[GGA-PBEsol] NiPdPtCr in P2/m (remark: not the ground state): average volume per atom = 13.4 Å^3/atom
[LDA] CuCo in Pm-3m: density of states N(E) averaged over approximately EF ± 0.2 eV = 0.842 states/eV per atom, average vF = 3.323 10⁵ m/s, degree of spin polarisation around EF = -65.54 %, maximum site-projected spin moment = 1.453 μ_B
[LDA] Co4KRbTe4 in C2/m, antiferromagnetic order between adjacent (110) planes (remark: doubtful: it includes the strain energy of another functional's geometry): energy relative to the ferromagnetically initialized state = -13.16 meV per Co atom
[HSE06] SnCaSb2 in I-42d: theoretical Eg = 0.63 eV
[PET-OMat-S (machine-learned potential)] Pt8Ge in I4/mmm: elastic constant C11 = 314.8 GPa, elastic constant C12 = 161.3 GPa, elastic constant C13 = 205.4 GPa, elastic constant C33 = 247.7 GPa, elastic constant C44 = 40.89 GPa
[HSE06] Sn2AgAuCu in P3m1: theoretical Eg = 0.00 eV
[GGA-PBEsol] CoSn2N2 in I4/mmm: density of states N(E) averaged over approximately EF ± 0.2 eV = 0.652 states/eV per atom, degree of spin polarisation around EF = -49.78 %
[HSE06] La in I4/mmm: average volume per atom = 38.8 Å^3/atom [measured: La (Fm-3m): volume = 37.13 Å³/atom (diffraction)]
[r2SCAN0] Cd7S2Se2Te3 in R3m: theoretical smallest direct gap = 1.780 eV
[r²SCAN] KTlS in Pnma: me* = 0.59 m_e
[r2SCAN+D3(BJ)] C18H14O2Se2 in P-1, -1.5% biaxial strain in the (001) plane (remark: doubtful): me* = 1.22 m_e
[r2SCAN+rVV10] rhombohedral FeBiO3: maximum site-projected spin moment = 3.874 μ_B [measured: ordered moment = 3.7 μB (perovskite, for Fe, neutron diffraction)]
[HSE06] NiPt2Zr3Si3 in P3m1, constrained to the Ti3Pt2NiSi3 lattice: theoretical Eg = 1.43 eV
[HSEsol] FeCo2Ni2 in R3m, +1.5% biaxial strain in the (0001) plane, other dimensions held (remark: doubtful: the cells may be in different spin or electronic states, so their differences needn't come from the stated change): density of states N(E) averaged over approximately EF ± 0.2 eV = 0.320 states/eV per atom, degree of spin polarisation around EF = -34.69 %, maximum site-projected spin moment = 3.126 μ_B
[r²SCAN] MgBaS2 in Pmmn: harmonic mean of the directional hole effective masses = 0.632 m_e, GH = 27.69 GPa, Hill-averaged Young's modulus = 70.79 GPa, νH = 0.278, polycrystalline longitudinal elastic wave velocity vl = 4.946 km s⁻¹
[HSE06] MnBeO2 in I-42d, constrained to the BeCdO2 lattice: net spin moment = 1.25 μ_B/atom
[r²SCAN] Ruddlesden-Popper ZrBa2O4, shear strain of +4.5% between the [001] and [100] directions (remark: doubtful): harmonic mean of the directional hole effective masses = 1.636 m_e
[PET-OMat-S (machine-learned potential)] Co3Fe2 in R-3m: ΔHf = -0.02 eV/atom
[r2SCAN+rVV10] Cu2Se3 in Cmcm, +0.8% biaxial strain in the (010) plane: density of states N(E) averaged over approximately EF ± 0.2 eV = 0.481 states/eV per atom, ΔE vs. the undeformed cell = 0.514 meV atom⁻¹, mean in-plane stress (negative in compression) = 0.581 GPa
[HSE06] GaAl2P3 in P3m1: theoretical smallest direct gap = 2.924 eV
[LDA] Al3B3N5As in Cm: theoretical Eg = 0.00 eV
[GGA-PBEsol] LuYO3 in R-3c: lowest optical phonon frequency at Γ (imaginary shown as negative) = -199.6 1/cm
[WC] W2S3 in P21/m, (001) plane strained biaxially by +1%: density of states N(E) averaged over approximately EF ± 0.2 eV = 0.347 states/eV per atom
[GGA-PBEsol] NiFe3Si4 in R3, at p = 5 GPa: a-axis length = 6.185 angstrom, lattice parameter c = 7.660 angstrom, ρ = 6.646 g/cc, avg. NN distance rNN = 2.267 angstrom, smallest first-neighbour distance of iron = 2.255 angstrom, distance from iron to the furthest atom in its first coordination sphere = 2.720 angstrom